First-principles data

rhombohedral Ga7P2As4Sb [R3m] was studied in r2SCAN, where its formation energy equals -0.4 eV/atom.
Within DD-r2SCANH, monoclinic KAgZn3O4 [Cm] ((010)-plane biaxial strain: +2.4%) is found to have a calculated energy band gap of 2.3 eV.
BaMnAs [P4/nmm] was studied in r2SCAN (remark: doubtful: it relaxed to a cell whose proportions differ from the given one's by over 8%), where its formation energy equals -0.8 eV/atom.
orthorhombic BaSrZnAs2 [Cmc2_1] was studied in r2SCAN, where its lowest optical phonon frequency at Γ (imaginary shown as negative) equals 60.16 cm-1.
Within r2SCAN, hcp Tl is found to have a density of states N(E) averaged over approximately E_F ± 0.2 eV of 0.412 states/eV per atom and a ⟨v_F⟩ of 11.34 10⁵ m/s.
Within PBEsol, trigonal Cu2AuSn2 [P3m1] is found to have a volume per atom of 18 Å^3/atom.
Within PBEsol, hexagonal TiPtIn [P6_3/mmc] is found to have a lowest optical phonon frequency at Γ (imaginary shown as negative) of 60.76 cm-1, a phonon resistivity ρ_ph perpendicular to c at T = 300 K of 56.85 micro-ohm cm, a ρ_c (phonon-limited, 300 K) of 19.02 micro-ohm cm, a dimensionless electron–phonon coupling λ_el-ph of 0.592 and an electronic mean free path at T = 300 K of 3.650 nm.
monoclinic Rb2CaThO4 [P2/m] ((010)-plane biaxial strain: +3.6%) was studied in HISS, where its calculated minimum vertical band gap equals 5.120 eV.
Within HSE06, monoclinic CaGe2AsP [P2/m] (remark: doubtful: it includes the strain energy of another functional's geometry) is found to have a mixing energy relative to CaGe2P2 and CaGe2As2 in the R-3m structure of 4.697 meV per atom.
Within HSE06, monoclinic TlHI2 [C2/c] is found to have a calculated minimum vertical band gap of 3.920 eV.
tetragonal Co4PtAl5 [P4/mmm] (+1.12% [110]/[001] shear strain) was studied in HSE12s+SOC, where its calculated energy band gap equals 0.0 eV.
Within PBEsol, monoclinic Na2H2S [C2/c] is found to have a calculated minimum vertical band gap of 3.701 eV.
Within PBEsol, rhombohedral ordered InSe0.5S0.5 [R3m] is found to have a formation energy of -0.4 eV/atom.
Within SG4, rhombohedral AlB4P3As2 [R3m] (pressure: 1.5 GPa) is found to have a lowest optical phonon frequency at Γ (imaginary shown as negative) of 77.48 cm-1.
Within mBEEF, tetragonal MgCu2SiS4 [I-42m] ((001)-plane biaxial strain: +2.25%) is found to have an energy difference ΔE with respect to the unstrained lattice of 6.368 meV per atom and a half-trace of the in-plane stress tensor (compression negative) of 2.566 GPa.
Experimentally, unstrained SrRu2O6 (P-31m) has a band gap of 0.4 eV (single crystal, 10 K, Ru L3 RIXS). Within LDA, trigonal SrRu2O6 [P-31m] (+0.75% [1-100]/[0001] shear strain) is found to have a calculated energy band gap of 0.0 eV.
Within r2SCAN, monoclinic BaRaSr4S6 [C2/m] (remark: doubtful) is found to have an effective mass of electrons of 0.44 m_0.
monoclinic La2MgScNi4Ga4 [C2/m] was studied in LDA (remark: doubtful: it includes the strain energy of another functional's geometry), where its formation energy equals -0.6 eV/atom.
tetragonal ordered Cd0.5Hg0.5S [P-4m2] (pressure: 2 GPa) was studied in PBEsol (remark: without LO-TO splitting), where its maximum zone-center phonon frequency (no LO-TO splitting) equals 292 cm-1.
Zn4Pb2Se4TeS [Cm] was studied in PET-MAD-S 1.6 (machine-learned potential), where its formation energy equals -0.7 eV/atom.
tetragonal Zr2PtAu [P4/mmm] was studied in PBEsol+SOC, where its density of states N(E) averaged over approximately E_F ± 0.2 eV equals 1.008 states/eV per atom and its ⟨v_F⟩ equals 4.924 10⁵ m/s.
Within SevenNet-0 (machine-learned potential), tetragonal KAuC2 [P4_2/mmc] is found to have a volume per atom of 27 Å^3/atom.
Within r2SCAN, C-type Lu2Si2O7 (pressure: 8 GPa) (remark: without LO-TO splitting) is found to have a maximum zone-center phonon frequency (no LO-TO splitting) of 1140 cm-1.
Within PBEsol, tetragonal Zr2AgAl [I4/mmm] is found to have a volume per atom of 19 Å^3/atom.
Within HSE06, tetragonal LaIr2B2N [I4/mmm] is found to have a lowest optical phonon frequency at Γ (imaginary shown as negative) of 103.4 cm-1.
hexagonal Ti4PdInC2 [P-6m2] was studied in PET-OMAD-S (machine-learned potential), where its lowest optical phonon frequency at Γ (imaginary shown as negative) equals 67.20 cm-1.
trigonal Nb2Ta4Mo3 [P-3m1] was studied in r2SCAN, where its electron-phonon resistivity at 300 K equals 13 micro-ohm cm.
Within SG4, Ti3Mo3C4N2 [P4mm] is found to have a volume per atom of 10 Å^3/atom.
In experiments on unstrained As2S3 (amorphous, glass), the band gap is 2.5 eV. orthorhombic As2S3 [Pnma] (fixed Sb2S3 cell) was studied in HSE12, where its calculated energy band gap equals 1.6 eV.
monoclinic BaAu2SiTe3Se [Cm] was studied in LDA (remark: doubtful: the gap is so narrow that the bands may be inverted), where its m_h* (harmonic average over directions) equals 0.456 m_0.
Experiment gives Si (Fd-3m) a volume of 20.02 Å³/atom (diffraction). Within modified Tersoff (force field), monoclinic Si [P2_1/m] is found to have a volume per atom of 21 Å^3/atom.
orthorhombic CsHO [Cmc2_1] was studied in r2SCAN, where its static dielectric constant κ equals 12.